Calculated properties

Within PBEsol, TiPdSi$_{2}$ (Pmc2$_{1}$, orthorhombic) is found to have a volume of 14.5 Å³ per atom.
Within LDA, MnNiAl2 (P4/mmm) is found to have a volume of 11.8 Å³ per atom.
Hf2TiGeO8 (Pmmm) was studied in PBE, where its volume equals 11.5 Å³ per atom.
GaAl$_{5}$AsP$_{5}$ (Cm, monoclinic) was studied in PBE, where its volume equals 16.8 Å³ per atom.
Within SevenNet-l3i5 (machine-learned potential), B2 MgAg (Pm$\bar{3}$m, cubic) is found to have a volume of 18.6 Å³ per atom. Measurements on it find a volume of 17.64 Å³/atom (diffraction).
B2NP (R3m) was studied in MACE-MPA-0 (machine-learned potential), where its volume equals 9.0 Å³ per atom.
In$_{4}$GaAs$_{3}$Sb$_{2}$ (Cm, monoclinic) was studied in PBE, where its volume equals 31.0 Å³ per atom.
Within PET-OMat-S (machine-learned potential), orthorhombic TiNiSi (Pnma, orthorhombic) is found to have a volume of 13.2 Å³ per atom. When it is measured, the volume is 13.19 Å³/atom (diffraction).